First-principles data

Task: estimate the r2SCAN result for FeNi3 in P63/mmc.
Answer: compression modulus 212 GPa

Task: estimate the r²SCAN+U result for LuWO4 in P2/c.
Answer: compression modulus 177 GPa

Q: What does r2SCAN give for Pt2Ti9N8 in I4/mmm?
A: The compression modulus is 260 GPa.

Q: What does r²SCAN+rVV10 give for PtAg2 in C2/m?
A: The compression modulus is 158 GPa.

Task: estimate the r2SCAN result for PtAlSi in F-43m.
Answer: compression modulus 166 GPa

Task: estimate the r2SCAN result for Ti8C3N4 in R-3m.
Answer: compression modulus 255 GPa

Task: estimate the r2SCAN result for Mg17Si12 in I-43m.
Answer: compression modulus 50 GPa

Q: What does r²SCAN+rVV10 give for LiCuCdSiSe4 in Pc?
A: The compression modulus is 50 GPa.

Q: What does r2SCAN give for YIr3B in Pm-3m?
A: The compression modulus is 236 GPa.

Task: estimate the LDA result for K2BaO2 in P-3m1.
Answer: compression modulus 47 GPa

Q: What does r²SCAN+rVV10 give for LiGeO2F in Pnma?
A: The compression modulus is 154 GPa.

Task: estimate the r²SCAN+rVV10 result for K3CaY3Sc6Ni6Bi8Se3 in P3m1.
Answer: compression modulus 50 GPa

Task: estimate the r²SCAN+U result for Sr7PbCu24O32 in Pmmm.
Answer: compression modulus 99 GPa

Task: estimate the r2SCAN result for Mg2Pt3O6(OH)4 in R-3.
Answer: compression modulus 48 GPa

Task: estimate the r2SCAN result for CuSbSe in Pnma.
Answer: compression modulus 58 GPa

Task: estimate the r²SCAN+rVV10 result for MgB12 in Fm-3m.
Answer: compression modulus 210 GPa

Task: estimate the r²SCAN+rVV10 result for FeSbSe in P21/c.
Answer: compression modulus 123 GPa

Q: What does r2SCAN give for Bi5Ru2O12 in C2/m?
A: The compression modulus is 118 GPa.

Task: estimate the r2SCAN result for SrRhGa4 in Pmma.
Answer: compression modulus 67 GPa

Q: What does r2SCAN give for Cd3(BO3)2 in Pnnm?
A: The compression modulus is 128 GPa.

Task: estimate the r²SCAN+rVV10 result for Na2C12(BH4) in P3m1.
Answer: compression modulus 114 GPa

Q: What does r2SCAN give for CaCoPt4AuSn in P4/mmm?
A: The compression modulus is 152 GPa.

Q: What does r2SCAN give for Pt6SnBi in Cmcm?
A: The compression modulus is 183 GPa.

Task: estimate the r2SCAN result for Zr4C2SCl3 in P-3m1.
Answer: compression modulus 43 GPa

Task: estimate the r²SCAN+rVV10 result for CsMgBi in P4/nmm.
Answer: compression modulus 20 GPa

Q: What does r2SCAN give for Ta6Au5C4 in R-3m?
A: The compression modulus is 213 GPa.

Q: What does r2SCAN give for ScCoGe in P-62m?
A: The compression modulus is 117 GPa.

Q: What does r²SCAN+rVV10 give for TlMg2AlTe4 in I-42m?
A: The compression modulus is 29 GPa.

Task: estimate the PBEsol result for CsSrRu4As4 in P4/mmm.
Answer: compression modulus 61 GPa

Task: estimate the r2SCAN result for HfSbN in R-3m.
Answer: compression modulus 45 GPa

Task: estimate the r²SCAN+rVV10 result for ZnP2 in P41212.
Answer: compression modulus 80 GPa
In the lab, it shows a bulk modulus of 62.91 GPa (listed as experimental).

Task: estimate the PBEsol result for BaZr4Re3Bi in P4/nmm.
Answer: compression modulus 68 GPa